Crystal	Symmetry	Case	experimental value	Functional	Theoretical band gap [eV]
cubic perovskite strontium titanium oxide	-	-4.5% axial strain in the [111] direction	unstrained SrTiO3 (Pm-3m): band gap 3.2 eV (powder, photoelectrochemical photocurrent spectrum)	r²SCAN	2.0
zinc blende ZnTe	-	+2.25% isotropic strain within the (001) plane	unstrained ZnTe (F-43m): band gap 2.3 eV (bulk)	GGA-PBEsol	1.0
kalsilite (KAlSiO4)	P63, hexagonal	-	-	HSE	6.4
Al8Te2Se3S3	Cm, monoclinic	-	-	r²SCAN+D3(BJ)	1.4
InGaSSe	R3m, rhombohedral	+1.6% isotropic strain within the (0001) plane	-	HSE06@PBE	0.9
Zn4Te3O	Cm	-	-	WC	0.9
B2 iron rhodium	-	-	-	WC	0.0
In2GaAlP4	R3m, rhombohedral	keeping the In2GaAlAs4 lattice	unstrained Al0.25Ga0.25In0.5P (alloy, F-43m): band gap 2.25 eV (disordered alloy, at direct-indirect crossover composition)	r²SCAN	0.8